Calculated properties

- orthorhombic NiGe, (100)-oriented surface, 5.3 Å film: DFT-PBE (remark: doubtful: it includes the strain energy of another functional's geometry) γ_surf 1.52 J m-2
- Ca4Hf3ZrS12 (space group Pm, no. 6), neutral V_S defect (site 10 of 12), 40-atom cell, from the pure elements: DFT-PBE (remark: doubtful: it includes the strain energy of another functional's geometry) defect formation energy 3.50 eV
- NbV3 (space group Fm-3m, no. 225): DFT-PBE theoretical band-gap energy 0.00 eV
- TiAsCl (space group P3m1, no. 156), sheet, 3 layers: HSEsol (remark: doubtful) ionization energy 4.60 eV
- GeSi2C2Sn (space group P3m1, no. 156), neutral Sn_i defect, 24-atom cell: DFT-PBEsol (remark: doubtful) near-Fermi-level density of states (DOS, window half-width ≈ 0.4 eV) 0.171 states/eV per atom
- alpha-Ga2O3 (space group R-3c): HSE06@PBE theoretical minimum vertical band gap 4.644 eV; vs experiment: smallest direct gap = 5.32 eV (corundum)
- PbSbO2Br (space group I4mm, no. 107), (100)-oriented surface, 3.9 Å film: RPBE electron affinity (EA) 3.10 eV
- CaCuO2 (space group P4/mmm, no. 123): vdW-DF2 near-Fermi-level density of states (DOS, window half-width ≈ 0.4 eV) 0.171 states/eV per atom
- Si8GeC7 (space group Pm): PET-MAD-S 1.6 (machine-learned potential) Hill-averaged shear modulus GH 110.9 GPa, VRH-averaged elastic modulus E 272.2 GPa, Γ-point frequency of the computational cell's topmost phonon branch 924.3 cm^-1
- Ba2Pd7Hg3O14 (space group C2/m, no. 12), neutral Hg_i defect, 26-atom cell, from the pure elements: MACE-MPA-0 (machine-learned potential) defect formation energy 1.29 eV
- Bi2SeTe2 (space group R3m, no. 160), sheet, 3 layers: HSE06@PBE (remark: doubtful) ionization energy 5.85 eV
- AgInTe2 (space group R3m, no. 160), (11-20)-oriented surface, 6.9 Å film: PW91 theoretical band-gap energy 0.40 eV; vs experiment: bulk AgInTe2 (I-42d): band gap = 1.03 eV
- PbCdSSe (space group P63mc), (10-10) surface, 7.1 Å film: HSE06@PBE electron affinity (EA) 3.49 eV
- LaTiO3 (space group I4/mcm): MACE-MPA-0 (machine-learned potential) atomic volume 12.5 Å^3/atom; vs experiment: LaTiO3 (Pm-3m): volume = 12.05 Å³/atom (diffraction)
- L12 PdPt3: DFT-PBE enthalpy of formation -0.02 eV/atom
- MoS2, Ta_Mo defect in a sheet, 1 in 12: DFT-PBE (remark: doubtful) total spin moment ms of the cell 0.472 μB, maximum site-projected spin moment 0.036 μB
- Pd5AlI2 (space group I4/mmm, no. 139): DFT-PBE near-Fermi-level density of states (DOS, window half-width ≈ 0.2 eV) 0.399 states/eV per atom
- CuGaSeS (space group P4/mmm, no. 123): SevenNet-0 (machine-learned potential) mixing enthalpy with respect to P4/mmm CuGaSe2 and P4/mmm CuGaS2 -4.871 meV atom⁻¹
- L12 PtNi3, (111)-oriented surface, 6.3 Å film: PW91 (remark: doubtful: it includes the strain energy of another functional's geometry) γ_surf 2.10 J m-2
- GaGeTe, sheet: DFT-PBEsol ionization energy 5.02 eV
- MgZn5O6 (space group P3m1, no. 156), Ga_Zn defect (site 2 of 5), 1 in 15: MACE-MPA-0 (machine-learned potential) ΔE_sub -0.30 eV
- CdZnTe2 (space group R3m, no. 160), (11-20)-oriented surface, 8.9 Å film: RPBE (remark: doubtful: it includes the strain energy of another functional's geometry) γ_surf 0.15 J m-2
- HfSiO4 (space group F-43m, no. 216), (110)-oriented surface, 11.7 Å film: RPBE theoretical band-gap energy 0.71 eV; vs experiment: bulk HfSiO4 (amorphous): band gap = 6.0 eV
- Al4ZrTiO10 (space group Amm2): AM05+U hole effective mass (harmonic mean over directions) 1.112 m_e
- ZrWCO (space group R3m, no. 160), Nb_Zr defect, 1 in 7: DFT-PBE (remark: doubtful: it includes the strain energy of another functional's geometry) ΔE_sub 1.01 eV
- CrNbSe4 (space group Pmn2_1, no. 31): rev-vdW-DF2 crystallographic density Dx 5.970 g/cm³, average nearest-neighbor distance ⟨dNN⟩ 2.515 Å, unit-cell edge length a 3.469 Å, lattice constant b 5.910 Å, length of lattice vector c 12.50 Å, average distance from Nb to its 6 nearest neighbors 2.590 Å
- CuAu-I InAlAs2, Sn_In defect, 12.5% Sn: DFT-PBE theoretical maximum bandgap in the neighbourhood of the Fermi energy 0.545 eV, theoretical energy gap between occupied and unoccupied states 0.000 eV
- Ge2AsP (space group Cm, no. 8), sheet, 2 layers: PBE+D3(BJ) average nearest-neighbor distance ⟨dNN⟩ 2.392 Å, vertical height h between the lowest and highest atoms 11.35 Å, average interlayer spacing 6.343 Å
- hcp Al (space group P6_3/mmc, no. 194), neutral Al_i defect, 48-atom cell, from the pure elements: DFT (r2SCAN) (remark: doubtful: it includes the strain energy of another functional's geometry) defect formation energy 2.83 eV
- B11 TiAg, (100)-oriented surface, 8.7 Å film: DFT-PBE vacuum work function 3.61 eV
- Na3BN2 (space group P21/c): MACE-MPA-0 (machine-learned potential) enthalpy of formation -0.56 eV/atom
- CdI2-type MgBr2 (space group P-3m1), sheet, 1 layer: r²SCAN+D3(BJ) ionization energy 7.72 eV